First-principles data

We ran LDA on a (11-20) slab of rhombohedral In5NP4 [R3m] (6.1 Å film) and found that its valence band maximum below the vacuum level is 5.25 eV.
We ran HSEsol on a Zr_Zn^× center in tetragonal Zr3PdZn2 [P4/mmm] (24-atom cell) and found that its density of states within about 0.4 eV of the Fermi energy is 0.642 states/eV per atom.
When a (010) slab of monoclinic PtNi2Cu3 [Cm] (7.8 Å film) is calculated with BEEF-vdW, the magnetic moment per atom is 0.17 Bohr magnetons per atom.
When a Cd_Ti center in monoclinic TiAl2 [C2/m] (1 in 18) is calculated with r²SCAN+SOC (remark: doubtful: it includes the strain energy of another functional's geometry), the ΔE_sub is 2.46 eV.
We ran r²SCAN+rVV10 on Mn substituting for Ta in TaSi2 [P3112] (1 in 9) (remark: doubtful: it includes the strain energy of another functional's geometry) and found that its ΔE_sub is 1.65 eV.
We ran MS2 on a P_C center in orthorhombic W2C [Pbcn] (1 in 8) and found that its density of states within about 0.4 eV of the Fermi energy is 0.506 states/eV per atom.
We ran PBEsol on hexagonal Sr3RhN3 [P63/m] and found that its cell volume per atom is 18.7 Å³ per atom.
When the (110) surface of MgZr3Co2 [P4/mmm] (8.6 Å film) is calculated with PBEsol, the γ_surf is 1.41 J m⁻².
When a (100) slab of tetragonal EuAu2Ge2 [I4/mmm] (8.8 Å film) is calculated with r2SCAN (remark: doubtful: it includes the strain energy of another functional's geometry), the γ_surf is 0.90 J m⁻².
When a Se_Cl center in monoclinic Ba4As2ClI [P2/m] (1 in 4) is calculated with GAM (remark: doubtful: it includes the strain energy of another functional's geometry), the ΔE_sub is 1.38 eV.
When tetragonal WPt3Cu2 [P4/mmm] is calculated with PET-OMAD-S (machine-learned potential), the softest optical mode frequency at q = 0 (negative if unstable) is 61.43 cm^-1.
In experiments on LaGaO3 (Pnma), the band gap is 4.4 eV. When rhombohedral LaGaO3 is calculated with r²SCAN0, the computed widest DOS gap near the Fermi level EF is 6.726 eV and the computed HOMO-LUMO gap is 6.726 eV.
We ran r²SCAN+SOC on ScInTe2 [R3m] and found that its density of states within about 0.4 eV of the Fermi energy is 0.233 states/eV per atom.
We ran r2SCAN on a (001) slab of monoclinic LaScO3 [P21/m] (6.4 Å film) and found that its conduction band minimum below the vacuum level is 1.54 eV.
We ran PBEsol on rhombohedral Hf2TiV2N5 [R3m] and found that its unit cell dimension a is 3.059 Å and its c-axis lattice parameter is 36.44 Å.
When tetragonal Zr5Pt3 [P-4m2] is calculated with r2SCAN, the cell volume per atom is 19.1 Å³ per atom.
We ran r²SCAN+rVV10 on a Sn_i^× center in tetragonal Ba2Mg4Sn3Ge [P-4m2] (30-atom cell, from the pure elements) (remark: doubtful: it includes the strain energy of another functional's geometry) and found that its formation enthalpy is 1.68 eV.
We ran HSE06 on a (11-20) slab of rhombohedral In3Al2Sb5 [R3m] (4.5 Å film) and found that its valence band maximum below the vacuum level is 5.33 eV.
We ran r2SCAN on a neutral As vacancy (site 2 of 6) in In8PAs6Sb [Cm] (32-atom cell) and found that its mean outward NN displacement Δr around the defect is -0.175 Å and its maximum displacement of a host atom from its unrelaxed position is 0.690 Å.
When the (10-10) surface of Sr2CdO3 [P-3m1] (12.3 Å film) is calculated with HSE06, the average nearest-neighbor distance ⟨dNN⟩ is 2.293 Å, the slab thickness between the outermost nuclei is 11.32 Å and the shortest interatomic distance is 2.143 Å.
When a (110) slab of orthorhombic ZrTa3Ga2 [Fmm2] (6.7 Å film) is calculated with PBEsol, the work function φ is 4.08 eV.
We ran vdW-DF2 on a (10-10) slab of hexagonal MoCo5 [P-62m] (7.5 Å film) (remark: doubtful: it includes the strain energy of another functional's geometry) and found that its γ_surf is 2.17 J m⁻².
When tetragonal Hf3TiPt18In2 [I4mm] is calculated with PET-OMAD-S (machine-learned potential), the bulk modulus B is 216 GPa.
We ran HSE06 on a (100) slab of orthorhombic KAu3Sn3 [Pmmn] (4.7 Å film) (remark: doubtful: the gap is so narrow that the bands may be crossed or inverted) and found that its computed direct gap Eg,dir is 0.219 eV.